crystal, space group, case, method, remark, result, expt.
fct CoPt, -, -, r²SCAN, -, net magnetic moment μ 1.2 Bohr magnetons per atom, net moment = 1.2 μB/atom
MoPt₂, "Immm, orthorhombic", -1% axial strain in the [010] direction, MEAM (force field), -, strain energy Es 0.883 meV/atom; stress along the uniaxial loading direction (positive for tension) -1.885 GPa, -
Hf3Co2In3, P-62m, -, HSE06, -, average DOS within approximately ±0.2 eV of the Fermi level 0.325 states/eV per atom, -
P₃SbSn₂Zn₂, "C2, monoclinic", -, HSE06, -, mean atomic volume 25 Å³/atom, -
AgAu₂In, "P4/mmm, tetragonal", -, r²SCAN+D3(BJ), -, average DOS within approximately ±0.2 eV of the Fermi level 0.307 states/eV per atom; mean Fermi velocity ⟨vF⟩ 11.30 10⁵ m/s, -
Ag₂BaGeSSe₃, "P1, triclinic", -, GW (G₀W₀@r²SCAN), -, theoretical energy gap 1.3 eV, -
Ag₂AlF₆K, "Fm3̄m, cubic", -, HSE06, -, mean atomic volume 15 Å³/atom, -
In₂Pd₂Sc, "P3̄m1, trigonal", -, SCAN+rVV10, -, formation energy from the elements -0.8 eV per atom, -
SbTeY₂, "C2/m, monoclinic", -, PBEsol, -, mean atomic volume 28 Å³/atom, -
Ni₃Pd₂Sn₂, "R3̄m, rhombohedral", -, HSE06, -, average DOS within approximately ±0.2 eV of the Fermi level 0.404 states/eV per atom, -
Cd₃MgSSeTe₂, "Pm, monoclinic", -, r²SCAN, -, softest optical mode frequency at q = 0 (negative if unstable) 32.77 cm-1, -
Li₂O₄Rb₂Th, "C2/m, monoclinic", -, PBEsol, -, softest optical mode frequency at q = 0 (negative if unstable) 52.42 cm-1; average electronic part of the relative permittivity 3.327; mean long-wavelength refractive index 1.824, -
CdZnTe2, Pmc21, -, Stillinger-Weber (force field), -, mean atomic volume 31 Å³/atom, -
CaLa₂Te₃, "P3̄m1, trigonal", -, AM05, -, bulk modulus K 52 GPa, -
Al₃NbNiRh, "I4/mmm, tetragonal", -, PET-OMat-S (machine-learned potential), -, polycrystalline transverse sound velocity 3.168 km/s; ΘD (elastic) 436.1 K, -
Ru₂Ta₂W₃, "R3̄m, rhombohedral", -, PBEsol, -, average DOS within approximately ±0.2 eV of the Fermi level 0.842 states/eV per atom; Hill-averaged shear modulus GH 103.6 GPa; Young's modulus (Voigt–Reuss–Hill average) 277.6 GPa; single-crystal elastic constant C11 436.7 GPa; single-crystal elastic constant C12 237.8 GPa; single-crystal elastic constant C13 191.6 GPa, -
Ba2AgSb, R3m, -, AK13, -, theoretical smallest valence-to-conduction band gap at the same k-point 1.817 eV, -
In₅Sr, "P6/mmm, hexagonal", "+3.38% shear, axes [112̄0] and [0001]", OFR2, -, average DOS within approximately ±0.2 eV of the Fermi level 0.489 states/eV per atom; strain energy Es 1.856 meV/atom; τ_shear 0.645 GPa, -
AlIrPtTa, "R3m, rhombohedral", -, r²SCAN, doubtful: it relaxed to a cell whose proportions differ from the given one's by over 8%, average DOS within approximately ±0.4 eV of the Fermi level 0.508 states/eV per atom; frequency of the highest optical mode at Γ in the computed cell 332.2 cm-1, -
Pb₂Se₆Te, "C2/m, monoclinic", -, r²SCAN+rVV10, -, formation energy from the elements -0.2 eV per atom, -
Al₂B₃Ga₂P₇, "Imm2, orthorhombic", -, SevenNet-0 (machine-learned potential), -, Hill-averaged shear modulus GH 34.13 GPa; Young's modulus (Voigt–Reuss–Hill average) 91.69 GPa; νH 0.343; Vickers hardness (empirical model) 5.154 GPa; longitudinal acoustic velocity (polycrystalline average) 6.696 km/s; polycrystalline transverse sound velocity 3.273 km/s, -
CrMn₂Sn, "F4̄3m, cubic", -, PBEsol, doubtful, bulk modulus K 159 GPa, -
MgSr₂Zn, "R3m, rhombohedral", -, PBEsol, -, electrical resistivity at 300 K 53 μΩ·cm, -
Hf₃S₃Se₂Te, "P3m1, trigonal", "(0001) biaxial strain, ε∥ = +2.25%, ε⊥ = 0", r²SCAN+D3(BJ), -, strain energy Es 11.19 meV/atom; mean in-plane stress (negative in compression) 3.082 GPa, -